Q: What does vdW-DF-C09 give for cubic Rb2MgCdF6 (Fm-3m)?
A: The calculated band-gap energy is 5.1 eV.

Q: What does hybrid DFT (HSE06) give for tetragonal NaLiTe (P42/mmc)?
A: The cell length a is 4.916 Å, the lattice parameter c is 6.960 Å, the crystallographic density D_x is 3.111 g/cm^3 and the average distance from each atom to its closest neighbor is 3.011 Å.

Q: What does DFT-PBEsol give for K2PtS2 (Cmc21)?
A: The lowest Γ-point phonon frequency excluding acoustic modes (imaginary reported as negative) is 21.31 cm^-1, the one-third of the trace of the high-frequency dielectric tensor is 5.413 and the isotropically averaged refractive index n(λ → ∞) is 2.326.

In experiments on NaSe (Li2O2 type, P63/mmc), the density is 3.35 g/cm³.
Q: What does DFT (r2SCAN) give for hexagonal NaSe (P-62m)?
A: The crystallographic density D_x is 3.366 g/cm^3, the average distance from each atom to its closest neighbor is 2.798 Å, the cell length a is 7.919 Å, the lattice parameter c is 5.557 Å and the avg. 1NN shell distance (Se site) is 2.632 Å.

Q: What does r2SCAN+SOC give for tetragonal ZrNbSn2Sb2 (P4mm)?
A: The near-Fermi-level density of states (DOS, window half-width ≈ 0.2 eV) is 0.298 states/eV per atom.

Task: estimate the DFT (r2SCAN) result for tetragonal MgAg2SnS4 (I-4).
Answer: effective mass of electrons 0.20 m_e

Q: What does MACE-MPA-0 (machine-learned potential) give for full-Heusler MnCo2Al ((001) in-plane biaxial strain of -0.8%) (remark: without LO-TO splitting)?
A: The maximum zone-center phonon frequency (no LO-TO splitting) is 331 cm^-1.

Q: What does DFT (LDA) give for trigonal ScGa2AlN4 (P3m1) ((0001) in-plane biaxial strain of -1.5%)?
A: The volume is 11 Å³/atom.

Q: What does BEEF-vdW give for rhombohedral BaLa2Pt (R3m)?
A: The near-Fermi-level density of states (DOS, window half-width ≈ 0.2 eV) is 1.450 states/eV per atom and the average v_F is 1.667 10⁵ m/s.

Task: estimate the DFT (LDA) result for trigonal SrSbPO6 (P312).
Answer: calculated band-gap energy 3.5 eV

Task: estimate the vdW-DF-cx result for tetragonal CaAg2InS4 (I-42m).
Answer: lowest Γ-point phonon frequency excluding acoustic modes (imaginary reported as negative) 45.64 cm^-1

Task: estimate the DFT (LDA) result for tetragonal Y4Rh3Pd (P4/mmm).
Answer: volume 19 Å³/atom

Task: estimate the rVV10 result for rhombohedral Sb2Se2Te (R3m) (ε_[0001] = -3%, uniaxial) (remark: without LO-TO splitting).
Answer: maximum zone-center phonon frequency (no LO-TO splitting) 176 cm^-1

Task: estimate the r2SCAN+D3(BJ) result for MoNbS2Se2 (P-6m2).
Answer: lowest Γ-point phonon frequency excluding acoustic modes (imaginary reported as negative) 25.64 cm^-1

Q: What does WC give for Ti6PtPd (Pm-3)?
A: The near-Fermi-level density of states (DOS, window half-width ≈ 0.2 eV) is 1.323 states/eV per atom.

Task: estimate the DFT (r2SCAN) result for Cu4Zr2Se3S3 (Cm) (-3% biaxial strain in the (001) plane).
Answer: cell length a 18.49 Å, cell parameter along the b axis 3.697 Å, lattice parameter c 6.875 Å, crystallographic density D_x 5.474 g/cm^3, average distance from each atom to its closest neighbor 2.327 Å and smallest first-neighbour distance of sulfur 2.246 Å

Task: estimate the hybrid DFT (HSE06) result for tetragonal SiS2 (I-42d) ((100) in-plane biaxial strain of +1.6%).
Answer: calculated band-gap energy 4.3 eV

Task: estimate the MACE-MPA-0 (machine-learned potential) result for γ-FeSi2 ((111) in-plane biaxial strain of +0.5%).
Answer: lowest Γ-point phonon frequency excluding acoustic modes (imaginary reported as negative) 259.9 cm^-1

Task: estimate the DFT (r2SCAN) result for rhombohedral InAsO2 (R-3m).
Answer: near-Fermi-level density of states (DOS, window half-width ≈ 0.2 eV) 0.138 states/eV per atom

In experiments on YPb2 (Cmcm), the volume is 27.77 Å³/atom (diffraction).
Q: What does DFT (LDA) give for orthorhombic YPb2 (Cmcm)?
A: The volume is 26 Å³/atom.

Q: What does DFT-PBEsol give for tetragonal In2GaAsSb2 (P-4m2) (remark: without LO-TO splitting)?
A: The maximum zone-center phonon frequency (no LO-TO splitting) is 214 cm^-1.

Task: estimate the DFT (r2SCAN) result for trigonal MgCo3Mn6O16 (P3m1) (remark: not the ground state).
Answer: K_0 173 GPa

Task: estimate the PET-MAD-S 1.6 (machine-learned potential) result for trigonal SnCd2SSe2 (P3m1) (remark: without LO-TO splitting).
Answer: maximum zone-center phonon frequency (no LO-TO splitting) 207 cm^-1

Q: What does hybrid DFT (HSE06) give for Li2NbSbO6 (R-3) (on the lattice of Li2NbBiO6)?
A: The average distance from each atom to its closest neighbor is 2.005 Å and the average distance from the Sb site to its 6 nearest neighbors is 2.002 Å.

Q: What does DFT-PBEsol give for cubic Hf3TiRh4P4 (P-43m)?
A: The c44 is 78.31 GPa, the Poisson's ratio (Voigt–Reuss–Hill average) is 0.350, the longitudinal sound velocity v_l (polycrystalline) is 5.318 km/s, the polycrystalline transverse sound velocity is 2.557 km/s and the Θ_D (elastic) is 335.1 K.

Task: estimate the WC result for tetragonal Zr8CuAgGa2 (P422).
Answer: calculated band-gap energy 0.0 eV

Q: What does PBEsol+DMFT give for cubic LiZrIrNi (F-43m)?
A: The largest lasting magnetic moment of any d shell in the paramagnetic regime is 0.059 Bohr magnetons, the maximum equal-time d-shell moment is 1.006 Bohr magnetons and the ratio of the quasiparticle effective mass to the band mass is 1.129.

Task: estimate the DFT (r2SCAN) result for monoclinic InGa3As3N (Pm) (under uniaxial strain of +3.6% in the [001] direction, other dimensions fixed) (remark: without LO-TO splitting).
Answer: maximum zone-center phonon frequency (no LO-TO splitting) 540 cm^-1

Task: estimate the DFT-PBEsol result for trigonal Sc3Ag2 (P-3m1).
Answer: K_0 75 GPa

Task: estimate the DFT (r2SCAN) result for cubic Y2Ni6B (Fm-3m).
Answer: cell length a 7.772 Å, crystallographic density D_x 7.653 g/cm^3 and average distance from each atom to its closest neighbor 2.188 Å

Q: What does HSE12 give for orthorhombic LaYCo (Immm)?
A: The near-Fermi-level density of states (DOS, window half-width ≈ 0.2 eV) is 0.517 states/eV per atom.

As measured, PbO (P4/nmm) has an electron mobility of 100 cm²/(V s) (300 K, Hall mobility, Hall effect).
Task: estimate the PBEsol on HSE06 bands + spin-orbit coupling result for cubic PbO (P213).
Answer: orientation-averaged electron mobility at 300 K 20.79 cm²/Vs